Simulation summary

At the RPBE level, a (100)-oriented film of IrCo2Ni (about 10 Å thick ({100} on the underlying tetragonal axes), with Pt for the outermost Co) shows a theoretical electronic band gap of 0.00 eV.
According to r2SCAN, a (111)-oriented L12 Ni3Pd surface (Pm-3m) (6.3 Å film) has a theoretical electronic band gap of 0.00 eV.
At the HSE06 level, cubic perovskite CsCaCl3 (Pm-3m) shows a theoretical electronic band gap of 6.66 eV.
According to PBE, a (110) film of HfC (about 14 Å thick) has a theoretical electronic band gap of 0.00 eV.
At the rSCAN level, a (001)-oriented CaBi2 surface (Cmcm) (6.8 Å film) shows a theoretical electronic band gap of 0.00 eV. Experiment gives bulk CaBi2 (Cmcm) a band gap of 0 eV (a metal, no gap).
At the B3LYP level, ScBiGa2O6 (R3) shows a theoretical electronic band gap of 4.68 eV.
At the HSE06@PBE level, Na5LiC6 (Imm2) shows a theoretical electronic band gap of 4.67 eV.
At the HSE06@PBE level, GeS (R3m) shows a theoretical electronic band gap of 0.57 eV. When GeS (Pnma) is measured, the band gap is 1.59 eV (single crystal, room-temperature absorption).
According to PBE+D3(BJ), a (101)-oriented film of AgIn2 (about 9 Å thick) has a theoretical electronic band gap of 0.00 eV.
According to PBE, a (100)-oriented CsAuBr3 perovskite surface (I4/mmm) (11.9 Å film) has a theoretical electronic band gap of 0.94 eV. Experimentally, bulk CsAuBr3 (I4/mmm) has a band gap of 1.6 eV.
At the r2SCAN level, CsCl-type CsBr shows a theoretical electronic band gap of 5.19 eV. As measured, it has a band gap of 7.3 eV.
At the BLYP level, HfWN2O2 (C2/m) shows a theoretical electronic band gap of 1.12 eV.
At the HSE06 level, MgS2 (R-3m) shows a theoretical electronic band gap of 2.08 eV.
According to HSE06, a (10-10) film of ZrN (about 8 Å thick, with Hf for the outermost Zr) has a theoretical electronic band gap of 0.00 eV.
At the PBEsol level, the (110) surface of YAl2N3 (Cmc21) (10.0 Å film) shows a theoretical electronic band gap of 2.07 eV.
According to PBE, a (001)-oriented TiGe2O6 surface (C2) (17.6 Å film) has a theoretical electronic band gap of 3.91 eV.
According to PBE, a (001)-oriented Y2HfO5 surface (Cmcm) (16.3 Å film) has a theoretical electronic band gap of 3.07 eV.
At the PBE level, the (001) surface of FeTi2S4 (C2/m) (15.0 Å film) (remark: doubtful) shows a theoretical electronic band gap of 0.00 eV.
According to LAK, a (100)-oriented ZrGeTe surface (P4/nmm) (3.9 Å film) has a theoretical electronic band gap of 0.00 eV. Experiment gives bulk ZrGeTe (tetragonal ZrSiS-type (PbFCl-type), P4/nmm) a band gap of 0 eV (metallic, no gap).
According to HSE06, CsH2PO4 (P21/m) has a theoretical electronic band gap of 7.11 eV.
According to PBE, LaSnPb2 (P4/mmm) has a theoretical electronic band gap of 0.00 eV.
At the MS2 level, Cu2InGaW4O16 (C2) shows a theoretical electronic band gap of 0.75 eV.
According to HSE06@PBE, a two-dimensional crystal of H4SnN2F2 (C2/m) (2 layers) has a theoretical electronic band gap of 4.81 eV.
According to MS2, a two-dimensional crystal of WSSe (R3m) (2 layers) has a theoretical electronic band gap of 1.05 eV. Experimentally, WSSe (R3m) has an optical gap of 1.84 eV (film, 1 layer, photoluminescence band centre).
According to HSE06@PBE, a two-dimensional crystal of In2TeSe (C2/m) (1 layer) has a theoretical electronic band gap of 1.99 eV.
According to PBE, a (010)-oriented Ga2AlAsSb2 surface (Imm2) (4.3 Å film) has a theoretical electronic band gap of 1.08 eV.
At the PBEsol level, the (001) surface of rock-salt GaN (Fm-3m) (12.7 Å film) shows a theoretical electronic band gap of 0.16 eV. Experimentally, bulk GaN (P63mc) has a band gap of 3.4 eV (bulk).
According to PBEsol+SOC, orthorhombic GeSe has a theoretical electronic band gap of 0.54 eV. When it is measured, the band gap is 1.16 eV (orthorhombic).
At the PBE0@PBE level, the (110) surface of zinc-blende CdS (F-43m) (18.8 Å film) shows a theoretical electronic band gap of 2.86 eV. Experimentally, bulk CdS (zincblende, F-43m) has a band gap of 2.4 eV (300 K, direct).
At the PBEsol level, a (001)-oriented InSb surface (Pa-3) (4.0 Å film) shows a theoretical electronic band gap of 1.35 eV. In the lab, bulk InSb (ZnS type, F-43m) shows a band gap of 0.17 eV (298 K).
According to PBEsol, a (010)-oriented PdPt5Ge3 surface (Amm2) (5.9 Å film) has a theoretical electronic band gap of 0.00 eV.
According to HSE06@PBE, CaAu2O4 (I41/a) has a theoretical electronic band gap of 3.27 eV.